When Mg2TlGa (space group F-43m) is calculated with r2SCAN, the cell volume per atom is 22.6 Å^3/atom.
When KLaRu2Se6 (space group P4/mmm, No. 123) is calculated with r2SCAN (remark: doubtful: it includes the strain energy of another functional's geometry), the formation energy from the elements is -0.74 eV per atom.
We ran PET-OMat-S (machine-learned potential) on MgNiO2 (space group R-3m, No. 166) (remark: without LO-TO splitting) and found that its highest-frequency Γ mode without LO–TO splitting is 542 cm^-1.
We ran r2SCAN on Sr3Hf2ZrO9 (space group P4/mmm, No. 123) (+3% isotropic strain within the (001) plane) (remark: doubtful) and found that its hole effective mass (harmonic mean over directions) is 1.328 m₀.
We ran GLLB-SC on Be2ZnCl6 (space group C222, No. 21) and found that its calculated minimum direct energy gap is 7.795 eV.
We ran PBEsol on titanium orthosilicate (space group P2, No. 3) (-1.5% isotropic strain within the (100) plane) and found that its maximum first-shell bond length around oxygen is 1.813 angstrom and its ε⊥ (normal to the (100) plane) is -0.100 %.
We ran r2SCAN on CsCl-type RbBr (space group Pm-3m) and found that its calculated minimum direct energy gap is 4.979 eV. In the lab, RbBr (rocksalt, Fm-3m) shows a band gap of 7.4 eV.
When CaMg3H8 (space group Immm) (at 4.5 GPa) is calculated with GLLB-SC, the calculated minimum direct energy gap is 6.102 eV.
When chalcopyrite LiInTe2 (space group I-42d) is calculated with r2SCAN, the hole effective mass (harmonic mean over directions) is 0.390 m₀.
We ran r2SCAN+D3(BJ)-ATM on antifluorite rubidium selenide (space group Fm-3m, No. 225) (+2.4% isotropic strain within the (110) plane) and found that its strain-induced change in total energy is 3.774 meV atom⁻¹ and its mean biaxial stress (tension positive) is 0.583 GPa.
We ran PBEsol on ScInN2 (space group Cm, No. 8) (-2.4% [100] uniaxial strain) (remark: doubtful) and found that its average electron effective mass is 0.34 m₀.
We ran optB86b-vdW on HfZr4NbN6 (space group Cm, No. 8) (-1.5% isotropic strain within the (001) plane) and found that its density of states N(E) averaged over approximately EF ± 0.4 eV is 0.337 states/eV per atom.
When wurtzite zinc oxide (space group P63mc, No. 186) is calculated with PW91, the cell volume per atom is 12.2 Å^3/atom. As measured, it has a volume of 11.80 Å³/atom (diffraction).
We ran PET-OMat-S (machine-learned potential) on TiFe3Co2 (space group Cmmm, No. 65) (-3% (010) biaxial strain, out-of-plane dimension fixed) and found that its strain-induced change in total energy is 26.53 meV atom⁻¹ and its mean biaxial stress (tension positive) is -12.42 GPa.
When CdZn5O6 (space group Cm, No. 8) is calculated with PBE, the cell volume per atom is 13.1 Å^3/atom.
We ran PET-OMat-S (machine-learned potential) on Fe3Ni5 (space group Pmm2, No. 25) (+1% isotropic strain within the (001) plane) and found that its strain-induced change in total energy is 2.328 meV atom⁻¹ and its mean biaxial stress (tension positive) is 3.304 GPa.
When LiScCoH5 (space group P4/nmm, No. 129) (-3% isotropic strain within the (001) plane) is calculated with PET-OMat-S (machine-learned potential), the cell volume per atom is 7.9 Å^3/atom.
When RuNiAl2 (space group Cmmm, No. 65) (+2% [100] uniaxial strain) is calculated with PET-MAD-S 1.6 (machine-learned potential), the strain-induced change in total energy is 4.000 meV atom⁻¹ and the uniaxial tensile stress (negative in compression) is 5.018 GPa.
We ran PBEsol on PtNi3SiGe3 (space group Pm, No. 6) and found that its formation energy from the elements is -0.45 eV per atom.
When AgTa3O8 (space group Pmmn, No. 59) is calculated with PW91, the calculated minimum direct energy gap is 1.507 eV.
When LaIn2BO6 (space group R32, No. 155) is calculated with TPSS, the calculated Eg is 0.68 eV.
When TaMoC2 (space group P4/mmm) is calculated with WC, the calculated Eg is 0.00 eV.
We ran PBE+D3(BJ) on WReSe4 (space group Cm) and found that its calculated Eg is 0.00 eV.
When NaH (space group Fm-3m) (+2.4% uniaxial strain along [001]) is calculated with PBE+D3(BJ), the average electron effective mass is 0.47 m₀.